First-principles data

NbMoV8Si6 (I-42m, #121) by revTPSS (remark: doubtful: it includes the strain energy of another functional's geometry) => formation energy -0.61 eV/atom
β-TaNO (P21/c, #14), (001) slab, thickness t = 10.1 Å by DFT (LDA) => specific surface energy 2.17 J m⁻²
niningerite (magnesium monosulfide), (001) slab, thickness t = 15.5 Å by DFT-PBE => IP 5.50 eV
rocksalt hafnium(IV) carbide (Fm-3m, #225) by DFT-PBEsol => formation energy -1.00 eV/atom; vs observed: formation enthalpy = -54.2 kcal/mol (298 K)
rock-salt LaP (Fm-3m) by DFT-PBEsol => lattice constant a 5.978 angstrom, density 5.281 g/cm³, mean nearest-neighbour distance 2.989 angstrom, shortest interatomic contact 2.989 angstrom; vs observed: a = 6.025 Å (X-ray diffraction), density = 5.22 g/cm³
CuPt-ordered InGaAs2, (11-20) slab, thickness t = 6.3 Å by PET-OMat-S (machine-learned potential) => specific surface energy 0.49 J m⁻²
Ru3NiPt2Al6 (Cmmm, #65), (010) slab, thickness t = 12.8 Å by DFT-PBEsol (remark: doubtful) => density of states N(E) averaged over approximately E_F ± 0.2 eV 0.379 states/eV per atom
beta-silver monoiodide, Te dopant on an I site (TeI), sublattice concentration 1/18 by DFT-PBEsol => lattice constant a 4.542 angstrom, length of lattice vector c 7.456 angstrom, mean distance between the dopant and its 4 nearest neighbours 2.659 angstrom, ΔV_atom/V_atom -0.656 %
Ti6GaAl5 (C2/m, #12) by PET-MAD-S 1.6 (machine-learned potential) (remark: without LO-TO splitting) => highest optical phonon frequency at Γ 342 cm⁻¹
AgCuS (copper silver sulfide) (Cmcm, #63), Mn dopant on a Cu site (MnCu), biaxial ε_∥ = +1.5% on (001), doping level 1/8 by PET-OMat-S (machine-learned potential) => substitution energy 0.20 eV
C15 ZrMo2 (Fd-3m, #227), Sc dopant on a Zr site (ScZr), sublattice concentration 1/8 by revTPSS (remark: doubtful: it includes the strain energy of another functional's geometry) => substitution energy 0.45 eV
RhGe (P63mc) by DFT-PBE => formation energy 0.00 eV/atom; vs observed: RhGe (Pnma): formation enthalpy = -110 kJ/mol (by direct synthesis calorimetry)
LaNiC2 (lanthanum nickel dicarbide) (Amm2, #38), (010) slab, thickness t = 6.9 Å by vdW-DF-cx => calculated VBM–CBM gap 0.00 eV; vs observed: bulk LaNiC2 (CeNiC2 type, Amm2): band gap = 0 eV (a metal, no gap)
LaYS3 (P3m1), (11-20) surface, 4.5 Å film by DFT-PBEsol => IP 5.02 eV
Ni2Al3In3 (P2/m, #10) by PET-OMat-S (machine-learned potential) => formation energy 0.03 eV/atom
NaBaP (P-62m), (10-10) surface, 13.6 Å film by r²SCAN+D3(BJ)-ATM => calculated VBM–CBM gap 0.89 eV